DFT (r2SCAN) gives orthorhombic HgZnSSe [P222<sub>1</sub>] a volume per atom of 24.2 Å³/atom.

DFT-PBEsol gives hexagonal SnTe [P6<sub>3</sub>/mmc] a volume per atom of 31.5 Å³/atom. Measurements on SnTe (Fm-3m) find a volume of 31.45 Å³/atom (diffraction).

DFT-PBEsol predicts that Cu2ZnGeTe4 [I-4] has a volume per atom of 26.6 Å³/atom.

hybrid DFT (HSE06) predicts that tetragonal YNpH<sub>4</sub> [P4/mmm] (remark: doubtful: the cells may be in different spin or electronic states, so their differences needn't come from the stated change) has a volume per atom of 11.7 Å³/atom.